Calculated properties

hybrid DFT (HSE06) run on Fe3 Ge1 O1 S4 (P6̄m2) finished: net moment = 1.29 μB per atom
DFT (PBE) run on Cr2 F1 H1 (P4̄m2), under 6 GPa (remark: not the ground state) finished: net moment = 0.99 μB per atom
PBE+D3 run on Na2CO3 (C2/m), +2% uniaxial strain along [001] finished: volume = 11.7 Å³ per atom [expt.: unstrained Na2CO3 (C2/m): volume = 11.52 Å³/atom (diffraction)]
DFT (LDA) run on Cl2 Sr1 (P4₂/mnm) (remark: doubtful: it includes the strain energy of another functional's geometry) finished: energy relative to the Pnnm structure = 3.78 meV/atom
DFT (PBE) run on Ca1 Co1 P1 (I4₁md) finished: volume = 17.4 Å³ per atom
PBE0 run on Br3 Cd1 Rb1 (Pm3̄m) finished: calculated smallest direct gap = 2.902 eV
DFT (PBE) run on Cu1 Ga1 O8 W2 (P2), -3% [100] uniaxial strain, lateral dimensions fixed finished: energy relative to the unstrained cell = 7.922 meV/atom, uniaxial stress, positive in tension = -7.253 GPa
HSEsol run on Mg2CdZn2S5 (Imm2) finished: calculated smallest direct gap = 3.098 eV
hybrid DFT (HSE06) run on SnSi5Ge6 (Pmm2), -0.5% uniaxial strain along [100] (remark: doubtful: the step to a band edge, which was taken from another method's bands, may not hold here) finished: calculated band gap = 0.80 eV
SCAN run on PbSi5Ge4C2 (Cm), +1% biaxial strain in the (001) plane finished: density of states within about 0.4 eV of the Fermi level = 0.091 states/eV per atom
rev-vdW-DF2 run on Mo1 O6 W1 (P2₁/m) finished: lattice constant a = 3.840 Å, lattice constant b = 3.738 Å, lattice constant c = 14.21 Å, density = 6.122 g/cm³, mean distance to the nearest neighbour = 1.788 Å, β of the conventional cell = 91.66 °
vdW-DF-cx run on Zr2Ta2TiSe10 (P3m1) finished: volume = 22.9 Å³ per atom
PW91 run on ZrWN (P3m1) finished: density of states within about 0.2 eV of the Fermi level = 0.328 states/eV per atom, mean Fermi velocity = 6.035 10⁵ m/s
SevenNet-0 (machine-learned potential) run on cubic CsPbF₃ finished: volume = 23.5 Å³ per atom [expt.: volume = 21.77 Å³/atom (diffraction)]
DFT (PBEsol) run on Fe1 Ni3 (C2/m) finished: density of states within about 0.2 eV of the Fermi level = 1.186 states/eV per atom, mean Fermi velocity = 2.526 10⁵ m/s, spin polarisation near the Fermi level = -71.84 %, largest spin moment on one atom = 2.614 μB [expt.: Fe1 Ni3 (Cu3Au type, Pm-3m): ordered moment = 2.99 μB (for Fe, ordered state)]
B3LYP run on TiSiO4 (F-43m) finished: calculated band gap = 5.91 eV
DFT (PBEsol) run on C1 Si2 (Cm) finished: density = 2.899 g/cm³, mean distance to the nearest neighbour = 1.909 Å, lattice constant a = 14.71 Å, lattice constant b = 3.248 Å, lattice constant c = 6.732 Å, β of the conventional cell = 103.7 °
PET-OMAD-S (machine-learned potential) run on C1 N2 Nb3 (C2/m) (remark: without LO-TO splitting) finished: top optical phonon = 654 cm⁻¹
HSE06@PBE run on Ge1 N2 O1 Si1 (Cc), +2% [010] uniaxial strain, lateral dimensions fixed finished: calculated smallest direct gap = 5.300 eV
PET-OMat-S (machine-learned potential) run on NiPdRh4S8 (F-43m), -2.4% biaxial strain in the (001) plane finished: volume = 16.6 Å³ per atom
SevenNet-0 (machine-learned potential) run on Sb1 Te1 Th1 (P4/nmm) finished: lowest optical phonon at the zone centre (negative if imaginary) = 40.77 cm⁻¹
vdW-DF-cx run on Al1 Sb2 Tl1 (P4̄m2) finished: elastic constant C44 = 25.93 GPa, Poisson's ratio (Hill average) = 0.297, longitudinal speed of sound in a polycrystal = 3.412 km/s, transverse speed of sound in a polycrystal = 1.834 km/s, elastic Debye temperature = 188.9 K
AM05 run on Hf1 Nb1 Pt1 Se6 (P3m1) finished: calculated band gap = 0.00 eV
B3LYP run on C1 Cu2 N2 (I4/mmm), -1.5% (100) biaxial strain finished: calculated band gap = 2.05 eV